Co6Zn3Si2Ge (Cmmm) by rMS-RPBEl → formation energy from the elements -0.27 eV atom⁻¹
BaCa3S4 (barium calcium sulfide) (P4/mmm) by DFT (LDA) → formation energy from the elements -2.24 eV atom⁻¹
La2O (lanthanum oxide) (P4/mmm) by DFT-PBEsol → volume per atom 22.0 A^3/atom
AgBiOTe (P4/nmm) by optB88-vdW (remark: doubtful: the gap is so narrow that the bands may be crossed or inverted) → theoretical direct band gap 0.381 eV
Cd2Sn2As2BiSb (C2), uniaxial strain ε = +2.4% along [100] by DFT-HSE06 (remark: doubtful: the gap is so narrow that the bands may be crossed or inverted) → theoretical direct band gap 0.089 eV
Ca2SrCl6 (calcium strontium chloride) (P-62m) by vdW-DF2 → volume per atom 25.1 A^3/atom
ScBiS2 (scandium bismuth sulfide) (C2/c) by MACE-MPA-0 (machine-learned potential) → lowest optical phonon frequency at Γ (imaginary shown as negative) 29.85 cm⁻¹
MgZnCd2Te4 (magnesium zinc cadmium telluride) (Cm) by revPBE0 → polycrystalline transverse sound velocity 1.780 km/s, Debye temperature from elastic constants 183.3 K
HfAl5 (Cmmm) by DFT-r2SCAN (remark: without LO-TO splitting) → highest phonon wavenumber at q = 0 (without LO–TO splitting) 330 cm⁻¹
NaMgSb (sodium magnesium antimonide) (F-43m) by MACE-MPA-0 (machine-learned potential) → Voigt–Reuss–Hill shear modulus 16.42 GPa, VRH Young's modulus 43.42 GPa, elastic constant C11 63.34 GPa, elastic constant C12 29.51 GPa, elastic constant C44 16.09 GPa, ν (Hill average) 0.323
Mn (R-3m), pressurized to 15 GPa by CHGNet 0.3.0 (machine-learned potential) → volume per atom 10.1 A^3/atom; vs lab value: Mn (I-43m) at ambient pressure: volume 12.21 Å³/atom (298 K, diffraction)
Pb2HgZnTe4 (Pmm2) by DFT-HSE06 → volume per atom 39.5 A^3/atom
Mo2ZrCN2 (P3m1), on the lattice of Hf2ZrCN2 by DFT-PBEsol → density of states within about 0.2 eV of the Fermi energy 0.637 states/eV per atom
intermetallic CaLa2Zn (P4/mmm) by DFT-PBEsol → electrical resistivity at 300 K 75.0 μΩ·cm
LaAgTe (P4/nmm), -0.75% uniaxial strain along [100] by PET-MAD-S 1.6 (machine-learned potential) → volume per atom 30.0 A^3/atom
Ni6SiSb (P4/mmm) by TM → theoretical electronic band gap 0.00 eV
Rb2BaSrSb2 (P-4m2) by DFT (LDA) → hole conductivity effective mass (directional harmonic mean) 0.940 m0
Cs2ThCl5I (I4mm) by DFT-r2SCAN → theoretical electronic band gap 4.28 eV
intermetallic Zr3NiCu2Al3 (P-62m) by MACE-MPA-0 (machine-learned potential) → formation energy from the elements -0.53 eV atom⁻¹
intermetallic ZrVSn (P4/nmm) by PBEsol+DMFT → theoretical electronic band gap 0.00 eV
δ′-Ti2N (I41/amd), -2% biaxial strain in the (100) plane by DFT-r2SCAN (remark: without LO-TO splitting) → highest phonon wavenumber at q = 0 (without LO–TO splitting) 677 cm⁻¹
CsSrCO3F (P-6m2) by PBEsol+D3(BJ) → theoretical electronic band gap 4.47 eV
MgZnCuInS4 (I-4) by r2SCAN+D3(BJ)-ATM → static dielectric constant ε0 8.6
Rb2AuBr (Cmcm) by PET-MAD-S 1.6 (machine-learned potential) → lowest optical phonon frequency at Γ (imaginary shown as negative) 21.65 cm⁻¹
InGaAs2 (indium gallium arsenide) (Pmc21) by DFT-r2SCAN → crystallographic density Dx 5.444 g/cm³, ⟨dNN⟩ 2.501 Å, a 4.141 Å, unit-cell parameter b 7.206 Å, c-axis length 6.837 Å, average distance from the As site to its 4 nearest neighbors 2.551 Å
Mg3Zn2O5 (R-3m) by WC → volume per atom 9.6 A^3/atom
Li3H3N2 (Pm) by r2SCAN+D4 → volume per atom 8.0 A^3/atom
AlGaAs2O8 (I-4m2) by MACE-MPA-0 (machine-learned potential) (remark: doubtful: the cell and its end members may not have kept one structure) → mixing energy relative to GaAsO4 and AlAsO4 in the I41/amd structure 2.660 meV per atom
La3In2Ge (lanthanum indium germanide) (P-3m1) by r2SCAN+SOC → formation energy from the elements -0.69 eV atom⁻¹
RhNi2Mg3 (P4/mmm) by DFT-r2SCAN → formation energy from the elements -0.23 eV atom⁻¹
CdAlSbSe (R3m), -1% biaxial strain parallel to (0001) by DFT-HSE06 → volume per atom 28.6 A^3/atom
Ti3SSe3Te2 (P3m1) by r2SCAN+D3(BJ) (remark: without LO-TO splitting) → highest phonon wavenumber at q = 0 (without LO–TO splitting) 343 cm⁻¹